Computed values

In3Al [Cmmm]; optPBE-vdW (remark: without LO-TO splitting); ω_max(Γ) 136 1/cm
cubic CdO [Fm-3m, cubic], ε_[001] = -2.4%, uniaxial; PET-OMat-S (machine-learned potential) (remark: without LO-TO splitting); ω_max(Γ) 298 1/cm; vs expt.: unstrained CdO (rocksalt, Fm-3m): highest zone-centre phonon 262 cm⁻¹ (infrared measurements)
Mg3SrO4 [Cmmm]; PBEsol (remark: without LO-TO splitting); ω_max(Γ) 574 1/cm
KClF6 [R-3], +1.5% uniaxial strain along [11-20]; r²SCAN+D3(BJ) (remark: without LO-TO splitting); ω_max(Γ) 572 1/cm
HfTi2AlB [P4/mmm]; PET-MAD-S 1.6 (machine-learned potential) (remark: without LO-TO splitting); ω_max(Γ) 658 1/cm
hexagonal Sr2Ag2PAs [P-6m2, hexagonal], at a pressure of 1 GPa; r2SCAN (remark: without LO-TO splitting); ω_max(Γ) 223 1/cm
Pd2CuZn [C2/m]; r2SCAN (remark: without LO-TO splitting); ω_max(Γ) 243 1/cm
Hf2PbN [P63/mmc]; SevenNet-0 (machine-learned potential) (remark: without LO-TO splitting); ω_max(Γ) 421 1/cm
PdSb2 [Pnnm]; HSE06 (remark: without LO-TO splitting); ω_max(Γ) 211 1/cm
Ag2ZnSiO4 [Pc], +0.5% uniaxial strain along [001]; r2SCAN (remark: without LO-TO splitting); ω_max(Γ) 929 1/cm
orthorhombic Mg2Cd2SSe2Te [Amm2, orthorhombic]; PBEsol (remark: without LO-TO splitting); ω_max(Γ) 312 1/cm
tetragonal Sr3PtO4 [I4/mmm, tetragonal]; r2SCAN (remark: without LO-TO splitting); ω_max(Γ) 683 1/cm
orthorhombic In2GaSb3 [Imm2, orthorhombic]; r2SCAN (remark: without LO-TO splitting); ω_max(Γ) 205 1/cm
rhombohedral MgZn4S3Se2 [R3m, rhombohedral]; r2SCAN (remark: without LO-TO splitting); ω_max(Γ) 385 1/cm
trigonal NiAu2AgIn [P3m1, trigonal]; PET-OMat-S (machine-learned potential) (remark: without LO-TO splitting); ω_max(Γ) 184 1/cm
Sn4SiGe5 [R3m]; GFN1-xTB (tight binding) (remark: without LO-TO splitting); ω_max(Γ) 331 1/cm